{"formula": "Ba5Fe3F19", "sg": "I4/m", "xc": "HSE06", "calculated min. direct gap [eV]": 4.71}
{"formula": "Na2ZnSnO4", "sg": "P2/m, no. 10", "xc": "HSE06", "calculated min. direct gap [eV]": 3.41, "calculated band gap with SOC [eV]": 3.38, "calculated E_g^dir (with SOC) [eV]": 3.41}
{"formula": "FeBO3", "sg": "P21/c, no. 14", "xc": "r2SCAN+U", "calculated min. direct gap [eV]": 2.73}
{"formula": "Fr2Al2Sb2O7", "sg": "P-3m1, no. 164", "xc": "HSE06", "calculated min. direct gap [eV]": 4.84, "calculated band gap with SOC [eV]": 4.75, "calculated E_g^dir (with SOC) [eV]": 4.81}
{"formula": "Ba2CrHfO6", "sg": "I4/mmm", "xc": "HSE06", "calculated min. direct gap [eV]": 1.77, "calculated band gap with SOC [eV]": 1.76}
{"formula": "Ca2PN3", "sg": "Cmce, no. 64", "xc": "GW (G0W0@r2SCAN)", "calculated min. direct gap [eV]": 4.63, "quasiparticle renormalization factor Z at the VBM": 0.78, "quasiparticle weight at the conduction band minimum": 0.82}
{"formula": "Th3N4", "sg": "R-3m", "xc": "GW (G0W0@r2SCAN)", "calculated min. direct gap [eV]": 2.95, "quasiparticle renormalization factor Z at the VBM": 0.77, "quasiparticle weight at the conduction band minimum": 0.80, "calculated band gap with SOC [eV]": 2.39, "calculated E_g^dir (with SOC) [eV]": 2.85, "experiment": "band gap 1.7 eV"}
{"formula": "zincospiroffite (Zn2Te3O8)", "xc": "GW (G0W0@r2SCAN)", "calculated min. direct gap [eV]": 5.41, "quasiparticle renormalization factor Z at the VBM": 0.77, "quasiparticle weight at the conduction band minimum": 0.82, "calculated band gap with SOC [eV]": 5.39, "calculated E_g^dir (with SOC) [eV]": 5.39, "experiment": "band gap 3.75 eV (single crystal, optical absorption)"}
{"formula": "ZnAs2F8", "sg": "C2/c, no. 15", "xc": "HSE06", "calculated min. direct gap [eV]": 6.43, "calculated band gap with SOC [eV]": 6.42}
{"formula": "Na3Ca3GaP4", "sg": "P63mc, no. 186", "xc": "HSE06", "calculated min. direct gap [eV]": 1.50, "calculated band gap with SOC [eV]": 1.49}
{"formula": "Sr2SnO4", "sg": "P42/ncm", "xc": "GW (G0W0@r2SCAN)", "calculated min. direct gap [eV]": 5.22, "quasiparticle renormalization factor Z at the VBM": 0.77, "quasiparticle weight at the conduction band minimum": 0.84, "calculated band gap with SOC [eV]": 5.22, "calculated E_g^dir (with SOC) [eV]": 5.22, "experiment": "Sr2SnO4 (Cmce): optical gap 4.6 eV (roughly, at an unstated temperature, by optical absorption)"}
{"formula": "Ca3SnCl8", "sg": "R-3m, no. 166", "xc": "HSE06", "calculated min. direct gap [eV]": 4.69, "calculated band gap with SOC [eV]": 4.31, "calculated E_g^dir (with SOC) [eV]": 4.64}
{"formula": "Ba2Mn2PO3F7", "sg": "P21/c, no. 14", "xc": "HSE06", "calculated min. direct gap [eV]": 5.34}
{"formula": "Na2Ni2CoO6", "sg": "C2/m, no. 12", "xc": "HSE06", "calculated min. direct gap [eV]": 2.38}
{"formula": "KAg3Mn(CN)6", "sg": "P312, no. 149", "xc": "HSE06", "calculated min. direct gap [eV]": 3.24}
{"formula": "Tl4MoF7", "sg": "C2/m, no. 12", "xc": "HSE06", "calculated min. direct gap [eV]": 2.91}
{"formula": "MnSiO3", "sg": "C2/c, no. 15", "xc": "GW (G0W0@r2SCAN)", "calculated min. direct gap [eV]": 5.05, "calculated band gap with SOC [eV]": 4.93, "quasiparticle renormalization factor Z at the VBM": 0.77, "quasiparticle weight at the conduction band minimum": 0.84}
{"formula": "RbBa2PtO4", "sg": "I4/mmm, no. 139", "xc": "r²SCAN", "calculated min. direct gap [eV]": 0.43, "calculated band gap with SOC [eV]": 0.23}
{"formula": "Cu3(SeO3)2I2", "sg": "C2/m, no. 12", "xc": "HSE06", "calculated min. direct gap [eV]": 2.31, "calculated band gap with SOC [eV]": 2.02}
{"formula": "VCl2F", "sg": "C2/m", "xc": "HSE06", "calculated min. direct gap [eV]": 2.71}
{"formula": "TeO2", "sg": "P-1, no. 2", "xc": "HSE06", "calculated min. direct gap [eV]": 3.89, "calculated band gap with SOC [eV]": 3.71, "calculated E_g^dir (with SOC) [eV]": 3.85, "experiment": "TeO2 (alpha-TeO2 (paratellurite), P41212): smallest direct gap 3.79 eV (powder, diffuse reflectance spectroscopy); TeO2 (amorphous): optical gap 3.44 eV"}
{"formula": "Zn2FeV3O11", "sg": "P-1", "xc": "HSE06", "calculated min. direct gap [eV]": 3.50}
{"formula": "Rb2ZrSeS2", "sg": "Cmcm, no. 63", "xc": "HSE06", "calculated min. direct gap [eV]": 2.39, "calculated band gap with SOC [eV]": 2.38}
{"formula": "K5Ti2F12", "sg": "P1, no. 1", "xc": "r2SCAN+U", "calculated min. direct gap [eV]": 0.20}